Computed values

| formula | symmetry | functional | B_0 [GPa] | observed |
|---|---|---|---|---|
| tetragonal TlInSe2 | I4/mcm | vdW-DF2 | 22 | - |
| pyrite-type NiS2 | Pa-3 | PBE+U | 76 | bulk modulus 109 GPa (vaesite, isothermal, linear P-V fit to 4 GPa, static compression) |
| rocksalt NaF | - | PBE0 | 50 | bulk modulus 46.48 GPa (298 K, isothermal) |
| buetschliite (K2CaC2O6) | - | RPBE, Reuss's bound, as under hydrostatic pressure | 23 | bulk modulus 46.9 GPa (single crystal, 295 K, single-crystal and powder synchrotron XRD in a diamond anvil cell) |